DFT results

Task: estimate the PBE+D3 result for B₆N₅P [Cm].
Answer: volume 11.2 Å³ per atom

Q: What does PBE give for L10 NiFe [P4/mmm] (+0.75% uniaxial strain along [001])?
A: The net magnetic moment is 1.64 μB per atom.
Experiment gives unstrained Fe0.5Ni0.5 (alloy, Fm-3m) a saturation moment per atom of 1.69 μB (experimental value quoted from Swartzendruber et al.).

Task: estimate the AM05 result for Zr₃Ag [Pm3̄m].
Answer: volume 20.6 Å³ per atom
In experiments on Zr3Ag (P4/mmm), the volume is 20.78 Å³/atom (diffraction).

Q: What does r2SCAN give for PbSrTi₂O₆ [P4mm] (remark: doubtful)?
A: The mean electron effective mass is 0.75 electron masses.